According to PBE+D2, rhombohedral CdCl2 (space group #166) has a calculated band-gap energy of 3.42 eV. Experiment gives it a band gap of 6.4 eV (single crystal, near-normal-incidence reflectance).
According to PET-OMAD-S (machine-learned potential), orthorhombic AsIPbSr (space group #25) has an average volume per atom of 45.3 Å³ per atom.
According to PBE, hexagonal CdPd (space group #187) has a bulk modulus of 102 GPa.
According to PBEsol, As2FeAlO6 (space group R3m) has a density ρ of 4.514 g/cm^3, a mean NN distance of 1.848 Å, a unit-cell parameter a of 5.421 Å, a unit-cell edge length c of 14.25 Å and a ⟨d⟩ from the As site to its 6 NNs of 2.364 Å.
According to r2SCAN, hexagonal Nb3Te4 (space group #176) has an average volume per atom of 26.4 Å³ per atom. Experiment gives it a volume of 25.69 Å³/atom (diffraction).
At the SCAN level, MnSe2 (space group Pa-3) (spins ferromagnetic) shows a magnetization M of 1.13 μB/atom. When MnSe2 (P-3m1) is measured, the saturation moment per atom is 1.3 μB (monolayer, film, approximate, MBE-grown on GaSe-seeded GaAs).
At the HSE06 level, tetragonal Ba2LiO4Sc (space group #123) (under biaxial strain of +1% in the (001) plane) shows a calculated Eg (direct) of 3.166 eV.
At the PBE level, rhombohedral H3Ir (space group #167) shows an average volume per atom of 7.0 Å³ per atom.
At the HSE06 level, monoclinic ordered In0.75Ga0.25P (space group #8) shows a calculated band-gap energy of 1.59 eV. Experiment gives In0.75Ga0.25P (P63mc) a band gap of 1.6 eV (nanostructure, 10 K, photoluminescence assigned to band-to-band emission).
According to LDA, 4H-CSi has a ΔEf of -0.28 eV/atom. Experiment gives it a formation enthalpy of -66.6 kJ/mol (4H).
At the PBE+rVV10L level, hexagonal MoSe2SnTe2 (space group #187) shows a ΔEf of -0.27 eV/atom.
At the r2SCAN level, layered hexagonal AlN (initial symmetry P63/mmc) shows a Hill shear modulus of 133.1 GPa, an aggregate Young's modulus Y (VRH) of 333.1 GPa, an energy difference ΔE with respect to the zincblende phase of 95.59 meV/atom, an isotropic Poisson ratio (VRH) of 0.252 and a speed of sound (longitudinal, polycrystalline) of 10.73 km/s. In experiments on AlN (P63mc), the shear modulus is 137 GPa (ceramic, 298 K, hot-pressed), the Poisson's ratio is 0.234 (polycrystal, ultrasonic) and the longitudinal speed of sound is 10.73 km/s (ceramic, sample density 3.254 g/cm3). In experiments on AlN (phase not stated), the Young's modulus is 310 GPa (ceramic, liquid-phase sintered).